Calculated properties

Calculations on Ba2LaO3F [P4/nmm] with HSEsol yield a CBM effective mass of 0.73 m_e.
With r2SCAN meta-GGA, we obtain for CsBrF2 [Pnnm] (+1.5% biaxial strain in the (010) plane, other dimensions held) a static dielectric constant of 5.3.
With HISS, we obtain for Cd2Si2P3As [C2] a calculated minimum direct energy gap of 2.167 eV.
Calculations on CdAt2 [I-42d] with DFT (PBEsol) yield a C33 of 14.60 GPa, a C44 of 8.00 GPa, a highest zone-center phonon frequency of the computed cell of 130.7 1/cm, a ν (Hill average) of 0.272, a polycrystalline longitudinal sound velocity of 1.532 km s⁻¹ and a shear sound speed (polycrystalline) of 0.857 km s⁻¹.
Calculations on PbAt2 [P6_3mc] with r2SCAN+SOC yield a directionally averaged hole effective mass (harmonic mean) of 0.184 m_e.
Calculations on InGaAl4P2As4 [Cm] (+3% biaxial strain in the (100) plane) with HSE06 hybrid DFT yield a calculated minimum direct energy gap of 1.922 eV.
Calculations on ZrAuIn [F-43m] with HSE06 hybrid DFT yield a calculated band-gap energy of 0.69 eV.
Calculations on inverse Heusler Fe2CoGe with BEEF-vdW yield an enthalpy of formation of -0.15 eV per atom.
Calculations on BeCd3STe3 [R3m] with DFT (PBEsol) (remark: without LO-TO splitting) yield a highest Γ-point phonon frequency of 463 1/cm.
With DFT-LDA, we obtain for TaAgCu4 [F-43m] an average DOS within approximately ±0.2 eV of the Fermi level of 0.271 states/eV per atom.
Calculations on HfNbV2C4 [P2/m] (on the lattice of HfNbTi2C4) with HSEsol+SOC yield an average DOS within approximately ±0.2 eV of the Fermi level of 0.377 states/eV per atom.
In the lab, SrGa2O4 (P21/c) shows a volume of 14.42 Å³/atom (diffraction). With r2SCAN meta-GGA, we obtain for SrGa2O4 [P2_1] a volume of 14.5 Å³/atom.
Calculations on GeSb2Te4 [R3m] with vdW-DF3-opt2 yield a softest optical mode frequency at q = 0 (negative if unstable) of 26.05 1/cm.
With MS0, we obtain for BeCd2Se3 [P3m1] a calculated band-gap energy of 1.38 eV.
Calculations on Ca3Ag2Zn [Cmmm] with DFT (PBEsol) yield an enthalpy of formation of -0.25 eV per atom.
With r2SCAN meta-GGA, we obtain for TaNbRu3 [Cmcm] a crystallographic density D_x of 12.27 g/cm³, a mean nearest-neighbour distance of 2.617 Å, an a of 4.485 Å, a cell parameter along the b axis of 15.53 Å, a unit cell dimension c of 4.486 Å and a Ta–neighbour distance averaged over the 8 closest atoms of 2.683 Å.
Calculations on Zn2GeTe4 [I-42m] with DFT (PBEsol) yield a CBM effective mass of 0.40 m_e.
Calculations on Nb2AlMo [P4/mmm] with MACE-MPA-0 (machine-learned potential) (remark: without LO-TO splitting) yield a highest Γ-point phonon frequency of 293 1/cm.
With BEEF-vdW, we obtain for SO2 [Aea2] (at 2 GPa) a softest optical mode frequency at q = 0 (negative if unstable) of 65.99 1/cm.
Calculations on LiAg [R-3m] with r2SCAN meta-GGA yield a ρ_0λ within the basal plane of 8.180 10⁻¹⁶ Ω m² and a bulk resistivity × MFP, c direction of 11.08 10⁻¹⁶ Ω m².
With DFT (PBEsol), we obtain for SrSnF6 [R-3m] a volume of 13.7 Å³/atom.
Calculations on AgAlS2 [P3m1] (-2.4% biaxial strain in the (11-20) plane, other dimensions held) with r2SCAN meta-GGA yield a total energy per atom referenced to zero strain of 15.28 meV/atom and an average in-plane stress (tensile positive) of -5.857 GPa.
Calculations on Li2RhO2F [P-3m1] with DFT (PBEsol) yield a static dielectric constant of 17.6.
Calculations on Ba2BiTaO6 [R-3] with r2SCAN+D3(BJ)-ATM yield an average high-frequency dielectric constant of 5.135, an orientationally averaged refractive index in the long-wavelength limit of 2.266 and a birefringence (n_e − n_o) of -0.022.